{"compound": "rhombohedral tricalcium tungstate", "space_group": "R3, No. 146", "expt.": "Ca3WO6 (P21/c): volume 12.91 Å³/atom (diffraction)", "method": "DFT (r2SCAN)", "atomic volume [A^3/atom]": 13.3}